DFT results

* wurtzite GaP [P63mc], -0.8% uniaxial strain along [0001]: DFT-PBEsol (remark: doubtful) static dielectric constant 12.2 [experimental value: unstrained GaP (cubic, F-43m): static permittivity = 11.1]
* Li8TiO6 [P63cm]: DFT-PBEsol atomic volume 9.5 Å³ per atom
* MgSnP₂ [Ima2]: DFT-PBE formation energy per atom 0.09 eV/atom
* BaSrHfTiO6 [P42/mmc]: MACE-MPA-0 (machine-learned potential) B0 166 GPa
* stishovite (SiO2) [P42/mnm]: HSE06@PBE calculated smallest valence-to-conduction band gap at the same k-point 7.694 eV [experimental value: optical gap = 8.75 eV (single crystal, 290 K, optical absorption threshold)]
* anti-K2NiF4-type Ca₄Sb₂O, under biaxial strain of +1.6% in the (001) plane, other dimensions fixed: GLLB-SC effective mass of electrons 0.27 m₀
* LiBeAs [P4/nmm]: PET-OMat-S (machine-learned potential) polycrystalline shear modulus in the Voigt-Reuss-Hill approximation 41.17 GPa, Young's modulus (Voigt–Reuss–Hill average) 100.6 GPa, elastic tensor component C11 158.9 GPa, elastic tensor component C12 13.88 GPa, elastic tensor component C13 24.65 GPa, elastic tensor component C33 103.8 GPa
* rutile vanadium(IV) oxide, under biaxial strain of +2.4% in the (001) plane, other dimensions fixed: rev-vdW-DF2 density of states within about 0.2 eV of the Fermi energy 0.583 states/eV per atom, spin polarization near EF 92.73 %, largest on-site spin moment 1.039 μ_B
* HfZrO4 [P21/m]: PBE0 calculated smallest valence-to-conduction band gap at the same k-point 6.890 eV
* TaVC₂ [P6̄m2], at 3 gigapascals: RPBE Fermi-level density of states 0.440 states/eV per atom, mean magnitude of the group velocity on the Fermi surface 4.076 10⁵ m/s
* K2CaC2O6 [R-3m], +3% biaxial strain in the (0001) plane: DFT-r2SCAN (remark: doubtful) directionally averaged hole effective mass (harmonic mean) 2.521 m₀
* SnSi3C4 [P-43m], -1% biaxial strain in the (111) plane: DFT-PBE atomic volume 11.6 Å³ per atom
* wurtzite aluminium nitride [P6₃mc], [0001]–[11̄00] shear strain: +2.25%: MACE-MPA-0 (machine-learned potential) energy difference ΔE with respect to the unstrained lattice 1.710 meV per atom, shear stress τ 2.285 GPa
* MgAl [P4/mmm]: DFT-PBE (remark: doubtful) energy relative to the R3̄m ordering -33.20 meV per atom
* ordered Cd₀.₅Zn₀.₅S₀.₅Se₀.₅ [R3m]: PET-OMAD-S (machine-learned potential) elastic tensor component C44 18.43 GPa
* In7AlP3Sb5 [P3m1]: HSEsol calculated bandgap 0.00 eV